Simulation summary

L12 Ni3Ge [Pm-3m] by GGA-PBEsol → atomic volume 11.0 Å³ per atom
orthorhombic Bi₂Cu₂AgNi₃ [No. 25], -2.4% uniaxial strain along [010] by GGA-PBE → atomic volume 16.2 Å³ per atom
orthorhombic VIr₂RuO₈ [No. 35] by GGA-PBE → atomic volume 10.6 Å³ per atom
AgInBi2 [P-6m2] by GGA-PBEsol → atomic volume 27.7 Å³ per atom
Sr3Zr2O7 [I4/mmm] by GGA-PBE → atomic volume 15.2 Å³ per atom
tetragonal elemental iron (Fe) [No. 139], -0.8% uniaxial strain along [100] by DFT-LDA → atomic volume 9.9 Å³ per atom; vs experimental value: unstrained Fe (Im-3m): volume = 11.78 Å³/atom (298 K, diffraction)
Ga3AlO6 [R3] by GGA-PBEsol → atomic volume 9.4 Å³ per atom
cubic dirubidium hexafluoromanganate, +1.6% biaxial strain in the (111) plane by AM05 → atomic volume 18.1 Å³ per atom; vs experimental value: unstrained Rb2MnF6 (Fm-3m): volume = 16.64 Å³/atom (diffraction)
monoclinic Hg₂CdS₃ [No. 8] by Stillinger-Weber (force field) → atomic volume 25.0 Å³ per atom
monoclinic Al₃ScO₆ [No. 8], +3.6% biaxial strain in the (100) plane by CHGNet 0.3.0 (machine-learned potential) → atomic volume 10.9 Å³ per atom
Mg4S2SeTe [P3m1] by GGA-PBEsol (remark: doubtful) → atomic volume 25.8 Å³ per atom
cubic RhMn₃N [No. 221], +2.4% biaxial strain in the (001) plane by GGA-PBEsol (remark: doubtful) → atomic volume 10.5 Å³ per atom
gallium mononitride (GaN) by DFT-LDA → atomic volume 11.2 Å³ per atom; vs experimental value: volume = 11.52 Å³/atom (diffraction)
tetragonal GeBiInS₄ [No. 119], at 2 GPa by PET-OMAD-S (machine-learned potential) → atomic volume 22.0 Å³ per atom
germanium (Ge) by GGA-PBE → atomic volume 23.8 Å³ per atom; vs experimental value: volume = 22.64 Å³/atom (298 K, diffraction)
monoclinic PtPdGeSi [No. 6], +1% biaxial strain in the (001) plane by PET-OMAD-S (machine-learned potential) → atomic volume 15.5 Å³ per atom
LaNdB4C4 [P4/m] by GGA-PBEsol → atomic volume 11.0 Å³ per atom
tetragonal NiMnBa₂O₆ [No. 123] by GGA-PBE → atomic volume 12.4 Å³ per atom
tetragonal TaBiSn₂O₆ [No. 87] by SevenNet-0 (machine-learned potential) → atomic volume 15.2 Å³ per atom
trigonal MgGe₂PbO₅ [No. 156], at 2 GPa by rVV10 → atomic volume 14.4 Å³ per atom
perovskite-type RbNbO3 [Amm2], -1.5% biaxial strain in the (001) plane by PET-OMat-S (machine-learned potential) → atomic volume 14.4 Å³ per atom; vs experimental value: unstrained RbNbO3 (Amm2): volume = 13.63 Å³/atom (300 K, diffraction)
tetragonal WTiO₅ [No. 107], at 10 GPa by GGA-PBE → atomic volume 16.5 Å³ per atom
CuAu-ordered Ga2AsP [P-4m2] by DFT-LDA → atomic volume 20.7 Å³ per atom
trigonal V₂SnCGe₂ [No. 156] by r2SCAN+rVV10 → atomic volume 16.9 Å³ per atom
trigonal MoTiN₂ [No. 156] by GGA-PBEsol → atomic volume 9.6 Å³ per atom
layered LiNiO2 [R-3m] by PET-OMat-S (machine-learned potential) → atomic volume 8.7 Å³ per atom
LaAg2In [Fm-3m] by SCAN → atomic volume 23.1 Å³ per atom; vs experimental value: volume = 22.90 Å³/atom (diffraction)
rhombohedral Cd₃Hg₂S₄Se [No. 160] by PET-MAD-S 1.6 (machine-learned potential) → atomic volume 26.3 Å³ per atom
PbSc2ZrO6 [R32], at 8 GPa by PET-OMAD-S (machine-learned potential) → atomic volume 12.0 Å³ per atom
monoclinic AlScLa₂O₆ [No. 12], +3% biaxial strain in the (100) plane by MACE-MPA-0 (machine-learned potential) → atomic volume 12.7 Å³ per atom
trigonal niobium(IV) sulfide (NbS₂) [No. 164], at 8 GPa by GFN1-xTB (tight binding) → atomic volume 14.1 Å³ per atom
rhombohedral AlInSc₃N₅ [No. 160], -2% uniaxial strain along [1-100] by GGA-PBE → atomic volume 11.1 Å³ per atom